Calculated properties

We ran LDA+SOC on lead scandium niobium oxide (Pb2ScNbO6) [P4/mmm, No. 123] and found that its calculated E_gap is 1.39 eV. Experiment gives Pb2ScNbO6 (alloy, Pm-3m) a band gap of 3.2 eV (optical absorption edge).
When RaSrSTe [R3m, No. 160] is calculated with r²SCAN, the calculated E_gap is 2.12 eV.
We ran HISS on intermetallic SrAu2Ga [R-3m, No. 166] and found that its calculated E_gap is 0.00 eV.
We ran DD-RSH-CAM on Zn4S3Se [Pmm2] and found that its calculated E_gap is 3.55 eV.
We ran LDA on ScInW2O8 [P-3m1] (at 2 GPa) and found that its calculated E_gap is 2.87 eV.
When ordered Sn0.25Si0.75S2 [P-4, No. 81] is calculated with GLLB-SC, the calculated E_gap is 4.29 eV.
We ran GW (G0W0 from r2SCAN) on scandium zinc tin oxide (Sc2ZnSnO6) [R3, No. 146] (+1% uniaxial deformation along [0001]) and found that its calculated E_gap is 5.10 eV.
We ran HSE06 on rubidium thallium indium bromide (RbTl2InBr4) [P2/m, No. 10] and found that its calculated E_gap is 2.67 eV.
When MgZn2AsClI2 [Pm] is calculated with DD-r2SCANH+SOC, the calculated E_gap is 3.36 eV.
We ran SCAN+rVV10 on LuNbS2O2 [C2, No. 5] and found that its calculated E_gap is 1.00 eV.
When ordered Si0.5Ge0.25Sn0.25 [Cm, No. 8] (-1.5% uniaxial deformation along [010]) is calculated with HSE06, the calculated E_gap is 0.42 eV.
When intermetallic LaY2Sn [P4mm, No. 99] is calculated with HISS+SOC, the calculated E_gap is 0.00 eV.
When intermetallic BaAgAl [P4/nmm, No. 129] (lattice fixed to that of BaAgSn) is calculated with r2SCAN+SOC, the calculated E_gap is 0.00 eV.
We ran PBEsol+DMFT on intermetallic Ti2Co [I4/mmm, No. 139] (external pressure of 8 GPa) and found that its calculated E_gap is 0.00 eV. In experiments on Ti2Co (Fd-3m) at ambient pressure, the band gap is 0 eV (a metal, no gap).
When cesium lithium aluminum chloride (Cs2LiAlCl6) [Fm-3m, No. 225] (external pressure of 1 GPa) is calculated with GW (G0W0 from HSE06), the calculated E_gap is 7.10 eV.
We ran LDA on In5GaN6 [P2/m] and found that its calculated E_gap is 0.00 eV.
When ordered MgS0.5Te0.5 [I-42d, No. 122] is calculated with GW (G0W0 from PBEsol), the calculated E_gap is 3.74 eV.
We ran HSE06 on Mg3Zn2S3Se2 [R3m] (-1.5% uniaxial strain along [1-100]) and found that its calculated E_gap is 3.11 eV.
When intermetallic LiTaOsPb [F-43m, No. 216] is calculated with HSE06, the calculated E_gap is 1.32 eV.
When InGaPAs [R3m, No. 160] (biaxial ε_∥ = -1.5%, (0001) plane) is calculated with HSE06, the calculated E_gap is 0.85 eV.
We ran WC on aluminum tantalum carbide (Al2TaC3) [P-3m1, No. 164] (biaxial ε_∥ = -1%, (10-10) plane) and found that its calculated E_gap is 0.00 eV.
We ran HSE06 on MnHgCl2 [C2/m] (+2.4% biaxial strain in the (010) plane) (remark: doubtful: it relaxed to a cell whose proportions differ from the given one's by over 8%) and found that its calculated E_gap is 2.68 eV.
When platinum indium germanide (Pt5InGe) [P4/mmm, No. 123] is calculated with r²SCAN, the calculated E_gap is 0.00 eV.
When ordered Ta1.5Nb0.5Cr [P4/mmm, No. 123] (lattice fixed to that of Ta3NbMo2) is calculated with HSE06, the calculated E_gap is 0.00 eV.
We ran HSE06 on InGaAl2P3As [Cm] and found that its calculated E_gap is 2.12 eV.
When ordered Hg0.5Zn0.5S [Pna2_1, No. 33] (+2% biaxial strain parallel to (001), zero out-of-plane strain) is calculated with HSE06, the calculated E_gap is 1.63 eV.
We ran HSE06 on beryllium zinc sulfide (BeZnS2) [Pmn2_1, No. 31] and found that its calculated E_gap is 3.88 eV.
When strontium gallium oxide (SrGa2O4) [Fd-3m, No. 227] (lattice fixed to that of SrSc2O4) is calculated with GGA-PBEsol, the calculated E_gap is 1.51 eV. In experiments on unstrained SrGa2O4 (phase not stated), the optical gap is 4.7 eV (optical absorption).
We ran TM on TaW2Mo [Immm] and found that its calculated E_gap is 0.00 eV.
When Ta2RhSi2 [P4/mbm] is calculated with HISS, the calculated E_gap is 0.00 eV.
We ran r²SCAN on TlInBr3 [R3] and found that its calculated E_gap is 1.60 eV.
When ZrCuGeSi [P4/nmm, No. 129] is calculated with HSE06, the calculated E_gap is 0.00 eV.